Crystal	Space group	System	lab value	Method	Volume [Å³/atom]
GaAl7As8	P-4m2	-	-	GFN1-xTB (tight binding)	22
LiNbO3-type magnesium metatitanate	R3c, #161	-	MgTiO3 (R-3): volume 10.26 Å³/atom (diffraction)	rigid-ion Morse (force field)	10
L12 Pt3Mn	-	-	volume 14.83 Å³/atom (diffraction)	PBE	15
lanthanum hexaboride	Pm-3m, #221	[001] axis strained uniaxially by -0.75%	unstrained LaB6 (Pm-3m): volume 10.26 Å³/atom (diffraction)	PBEsol+D3(BJ)	10
LiMgAs	F-43m	-	-	PBE	20
W4Ta	C2/m, #12	-	-	PBEsol	16
Fe4N	Pm-3m	no spin	Fe4N (P-43m): volume 10.89 Å³/atom (diffraction)	PBEsol	10
InHg	R-3m, #166	under biaxial strain of -1.2% in the (0001) plane	unstrained InHg (R-3m): volume 24.12 Å³/atom (diffraction)	PET-OMAD-S (machine-learned potential)	24